formula  symmetry  system  method  remark  result  experiment
IrMoO5  Amm2  -1.6% biaxial strain in the (001) plane  PBEsol  -  volume 12.6 Å³/atom  -
tetragonal Ta4MoWCo2  P4/mmm  biaxially strained by +2.25% in the (110) plane  PBEsol  -  density of states within about 0.2 eV of the Fermi level 0.671 states/eV per atom; spin polarisation near the Fermi level 42.56 %; largest spin moment on one atom 1.014 μB  -
cubic mercuric sulfate (HgSO4)  F-43m  at 6 GPa  PBEsol  -  hole mass (harmonic mean over directions) 4.501 m_e  -
cubic molybdenum trioxide (MoO3)  Pm-3m  -  PET-MAD-S 1.6 (machine-learned potential)  -  bulk modulus 211 GPa  -
tetragonal MoWO6  P4mm  biaxially strained by -1.2% in the (110) plane  PBEsol  doubtful: the cells may differ in a second way, such as a distortion that only some of them made, so their differences needn't come from the stated change  mean electron effective mass 0.30 m_e  -
monoclinic Hf3ZrSe8  C2/m  biaxially strained by -2% in the (100) plane  r2SCAN+D3(BJ)  -  hole mass (harmonic mean over directions) 0.258 m_e; energy relative to the unstrained cell 9.867 meV/atom; mean in-plane stress, positive in tension -3.171 GPa  -
trigonal CdCuO2  P3m1  -  LDA  -  density of states within about 0.2 eV of the Fermi level 0.724 states/eV per atom; mean Fermi velocity 1.923 10⁵ m/s  -
monoclinic SnGe2SiO8  C2/m  -  LDA  -  formation energy -2.24 eV/atom  -
rhombohedral Be2Ir4GaAl  R-3m  biaxially strained by +1.6% in the (0001) plane  r²SCAN  -  strain normal to the (0001) plane -1.276 %  -
tetragonal V2Al5  P4/mbm  -  SCAN  -  density of states within about 0.4 eV of the Fermi level 0.542 states/eV per atom  -
WAg  Pm-3m  at 2 GPa  rev-vdW-DF2  without LO-TO splitting  highest zone-center phonon frequency 165 cm-1  -
orthorhombic Nb3Ru2Al7  Fmmm  biaxially strained by -1.5% in the (100) plane  MACE-MPA-0 (machine-learned potential)  -  energy relative to the unstrained cell 5.790 meV/atom; mean in-plane stress, positive in tension -3.733 GPa  -
rhombohedral LuAP (LuAlO3)  R3c  biaxially strained by +0.8% in the (0001) plane  PBEsol  -  mean electron effective mass 0.37 m_e  -
V2N  I41/amd  -  PBEsol  -  density of states within about 0.2 eV of the Fermi level 0.883 states/eV per atom  -
tetragonal Li2ClI  P4mm  -  PBE+D3(BJ)  -  density 3.276 g/cm³; mean distance to the nearest neighbour 2.486 Å; lattice constant a 4.611 Å; lattice constant c 4.201 Å; mean distance from the Li site to its 8 nearest neighbours 2.930 Å  -
monoclinic AuInMn3O8  Cm  -  r²SCAN  -  largest spin moment on one atom 3.010 μB  -
cubic NaAg3Cl4  P-43m  -  PBE  -  elastic constant C44 4.79 GPa  -
tetragonal NaCuSe  P4/nmm  -  PBEsol  without LO-TO splitting  highest zone-center phonon frequency 190 cm-1  -
cubic MoRh3  Pm-3m  -  r²SCAN  -  bulk modulus 294 GPa  -
orthorhombic VTa2Si6  Fmmm  -  PBE  -  formation energy -0.38 eV/atom  -
monoclinic MgCd5S3Te3  Pm  -  PET-OMat-S (machine-learned potential)  -  volume 30.3 Å³/atom  -
PbGe7  Pmm2  -  GFN1-xTB (tight binding)  -  density of states within about 0.2 eV of the Fermi level 0.051 states/eV per atom; shear modulus (Hill average) 27.69 GPa; Young's modulus (Hill average) 72.58 GPa; Poisson's ratio (Hill average) 0.310; longitudinal speed of sound in a polycrystal 4.209 km/s; transverse speed of sound in a polycrystal 2.207 km/s  -
Sr2ZnWO6  Fm-3m  -  PBE  -  lattice constant a 8.042 Å; density 6.646 g/cm³; mean distance to the nearest neighbour 2.130 Å; shortest distance from O to its first shell of neighbours 1.931 Å; longest distance from O to its first shell of neighbours 2.090 Å  a = 7.956 Å (diffraction)
trigonal TaMoN2  P3m1  -1% [0001] uniaxial strain  r²SCAN  -  volume 10.4 Å³/atom  -
MoAl2  I4/mmm  -  PBEsol  -  density of states within about 0.2 eV of the Fermi level 0.906 states/eV per atom; mean Fermi velocity 3.076 10⁵ m/s  -
orthorhombic Al3GaSb2As2  Cmm2  biaxially strained by +3.6% in the (001) plane  PET-OMAD-S (machine-learned potential)  -  volume 26.7 Å³/atom  -
Ge4Si3  R3m  -1.2% biaxial strain in the (0001) plane  Tersoff (force field)  -  volume 21.1 Å³/atom  -
tetragonal Ba2SnTiO6  P4/mmm  Pmm2 starting configuration  HSE06  -  computed smallest direct gap 4.188 eV  -
B1 scandium monoselenide  -  -  PBE  -  volume 20.6 Å³/atom  volume = 20.09 Å³/atom (diffraction)
MgCd3Se4  P3m1  -  LDA  -  volume 26.6 Å³/atom  -
ferroelectric LiTaO3  R3c  +1.5% uniaxial strain along [11-20], other dimensions held  PBE  -  mean electron effective mass 0.94 m_e  -
hexagonal Ca3Ni3Cu5Sn4  P63mc  -  PBE  -  net magnetic moment 0.00 μB/atom  -